Calculated properties

With GGA-PBEsol, we obtain for Fe₅B₂Ge (space group I4/mcm) (keeping the Fe₅B₂Si lattice) a net magnetic moment μ of 1.07 Bohr magnetons per atom.
With TPSS, we obtain for vanadium hafnium niobium carbide (VHf₂NbC₄) (space group Pmmm) (-3% biaxial strain in (001), no Poisson relaxation) a N(E) within ~0.2 eV of EF of 0.355 states/eV per atom.
Calculations on the Au-Ni-Sn compound AuNi₂Sn (space group P6̄m2) with r²SCAN yield a calculated band-gap energy of 0.00 eV.
Calculations on orthorhombic MgSiN₂ (+2% equibiaxial strain in (010)) with GGA-PBEsol yield an a-axis lattice constant of 5.382 Å, a b lattice parameter of 6.366 Å, a c of 5.094 Å, a calculated density of 3.060 g/cm³, a mean nearest-neighbour (NN) spacing of 1.836 Å and a d_min(Mg–first shell) of 2.081 Å. As measured, MgSiN2 (Pna21) has a = 5.271, b = 6.469, c = 4.984 Å (10 K, time-of-flight neutron powder diffraction, on the paper's own axes). As measured, unstrained MgSiN2 (Pna21) has a density of 3140 kg/m³ (ceramic, 300 K).
Calculations on the Mg-Ni-Ga compound Mg₂Ni₃Ga (space group R3̄m) (uniaxially strained by +4.5% along [11̄00], zero transverse strain) with GGA-PBEsol yield a mean nearest-neighbour (NN) spacing of 2.521 Å, a d_min(Ni–first shell) of 2.384 Å and a longest Ni bond length in the first coordination shell of 2.930 Å.
With GGA-PBEsol, we obtain for WZr2SnS8 (space group C2/m) (remark: doubtful: it includes the strain energy of another functional's geometry) a formation energy of -0.99 eV per atom.
With rev-vdW-DF2, we obtain for WV3Si2Ge2 (space group Pm) (+3% shear strain between [010] and [100]) a N(E) within ~0.2 eV of EF of 0.634 states/eV per atom.
With GGA-PBE, we obtain for InAl2N3 (space group Cmc21) a conduction-band effective mass of 0.25 m_0.